Task: estimate the vdW-DF-cx result for In2AsPSe6Te2 (P1) (remark: doubtful: it includes the strain energy of another functional's geometry).
Answer: E<sub>form</sub> -0.11 eV atom⁻¹

Task: estimate the r²SCAN result for NiAg (R-3m).
Answer: E<sub>form</sub> 0.23 eV atom⁻¹

Task: estimate the rev-vdW-DF2 result for Ca<sub>3</sub>Tl<sub>3</sub>Se<sub>2</sub>SCl<sub>3</sub> (Cm) (remark: doubtful: it includes the strain energy of another functional's geometry).
Answer: E<sub>form</sub> -1.66 eV atom⁻¹

Q: What does WC give for La2TeSeO6F2 (P1) (remark: doubtful: it includes the strain energy of another functional's geometry)?
A: The E<sub>form</sub> is -2.39 eV atom⁻¹.

Q: What does PET-OMat-S (machine-learned potential) give for ScNbCo<sub>4</sub> (F-43m)?
A: The E<sub>form</sub> is -0.23 eV atom⁻¹.

Task: estimate the PBEsol result for KBa<sub>2</sub>BiO (P4/mmm).
Answer: E<sub>form</sub> -1.51 eV atom⁻¹

Q: What does PBEsol give for InYO<sub>2</sub> (P6<sub>3</sub>/mmc)?
A: The E<sub>form</sub> is -1.68 eV atom⁻¹.

Task: estimate the SevenNet-l3i5 (machine-learned potential) result for La<sub>3</sub>GaO (Pm-3m).
Answer: E<sub>form</sub> -1.43 eV atom⁻¹

Task: estimate the r2SCAN+SOC result for TiPtCu (P4/nmm).
Answer: E<sub>form</sub> -0.62 eV atom⁻¹

Q: What does LAK give for Li2In2TeSe3 (C2) (remark: doubtful: it includes the strain energy of another functional's geometry)?
A: The E<sub>form</sub> is -1.00 eV atom⁻¹.

Task: estimate the PBEsol result for Li2TiF6 (P-31m).
Answer: E<sub>form</sub> -3.26 eV atom⁻¹

Q: What does PBEsol give for PtSn<sub>2</sub>S<sub>5</sub>Se (P3m1) (remark: doubtful: it includes the strain energy of another functional's geometry)?
A: The E<sub>form</sub> is -0.40 eV atom⁻¹.

Q: What does LDA give for hexagonal MoTe<sub>2</sub> (remark: doubtful: it includes the strain energy of another functional's geometry)?
A: The E<sub>form</sub> is -0.27 eV atom⁻¹.
When MoTe2 (P21/m) is measured, the formation enthalpy is -84 kJ/mol (powder, 298.15 K, quoted from O'Hare and Hope).

Q: What does LDA give for Ca<sub>5</sub>MgTe<sub>6</sub> (P31m) (remark: doubtful: it includes the strain energy of another functional's geometry)?
A: The E<sub>form</sub> is -1.38 eV atom⁻¹.

Q: What does WC give for Nb2GaC (R-3m)?
A: The E<sub>form</sub> is -0.54 eV atom⁻¹.

Q: What does LDA give for MoCu<sub>3</sub> (P4/mmm)?
A: The E<sub>form</sub> is 0.11 eV atom⁻¹.

Q: What does HSE06 give for In<sub>2</sub>ZnGeN<sub>4</sub> (I-4)?
A: The E<sub>form</sub> is -0.05 eV atom⁻¹.

Task: estimate the LDA result for TaV<sub>5</sub>Se<sub>4</sub> (Cmmm) (remark: doubtful: it includes the strain energy of another functional's geometry).
Answer: E<sub>form</sub> -0.53 eV atom⁻¹

Task: estimate the LDA result for Mg2La2CuAgP4 (Cm) (remark: doubtful: it includes the strain energy of another functional's geometry).
Answer: E<sub>form</sub> -0.91 eV atom⁻¹

Task: estimate the AM05 result for Cr<sub>7</sub>Ir (I4/mmm) (remark: doubtful: it includes the strain energy of another functional's geometry).
Answer: E<sub>form</sub> 0.17 eV atom⁻¹

Task: estimate the optPBE-vdW result for ZrCuSn (P63mc).
Answer: E<sub>form</sub> -0.37 eV atom⁻¹

Q: What does r2SCAN+D3(BJ) give for In<sub>3</sub>GaTe<sub>2</sub>S<sub>2</sub> (Cm)?
A: The E<sub>form</sub> is -0.56 eV atom⁻¹.

Q: What does WC give for ZnCdSSe (Pmm2) (remark: doubtful: it includes the strain energy of another functional's geometry)?
A: The E<sub>form</sub> is -0.65 eV atom⁻¹.

Task: estimate the PBEsol result for HfTi<sub>5</sub>N<sub>6</sub> (P-6m2).
Answer: E<sub>form</sub> -1.80 eV atom⁻¹